Calculated properties

Compound & Symmetry & Case & Theory & Remark & Long-wave refractive index by DMFT & observed \\
\hline
wurtzite CoO & - & - & PBEsol+DMFT at 600 K with no U on the anions, paramagnetic, at long wavelengths & - & 1.946 & CoO (Fm-3m): refractive index = 2.3 (at 589 nm) \\
Ba8Mn8O21 & Pm & - & PBEsol+DMFT at 600 K with no U on the anions, paramagnetic, at long wavelengths & - & 2.47 & - \\
Fe$_2$(SO$_4$)$_3$ & R$\bar{3}$ & - & PBEsol+DMFT at 600 K with no U on the anions, paramagnetic, at long wavelengths & - & 1.66 & refractive index = 1.775 (powder, at 589 nm) \\
Fe$_2$O(PO$_4$) & C2/c & - & PBEsol+DMFT at 600 K with no U on the anions, paramagnetic, at long wavelengths & with a gap that is probably too wide & 1.77 & - \\
NiTeO3 & Pnma & - & r²SCAN+DMFT at 600 K with no U on the anions, paramagnetic, at long wavelengths & - & 2.289 & - \\
LiRuF$_6$ & R$\bar{3}$ & u: 8.0, j: 1.2, double counting: following, bands: r2scan, kelvin: 1200, wavelength: 633 & r²SCAN+DMFT at 1200 K with U = 8 eV, J = 1.2 eV and no U on the anions, paramagnetic, at long wavelengths & - & 1.70 & - \\